Computed values

Ac2O3 (P-3m1) by DFT-HSE06 → volume 18.2 Å3/atom; vs observed: volume = 18.16 Å³/atom (diffraction)
cubic monocalcium silicate perovskite (Pm-3m), at 9 GPa by CHGNet 0.3.0+D3(BJ) (machine-learned potential) → volume 8.7 Å3/atom; vs observed: CaSiO3 (P-1) at ambient pressure: volume = 12.18 Å³/atom (diffraction)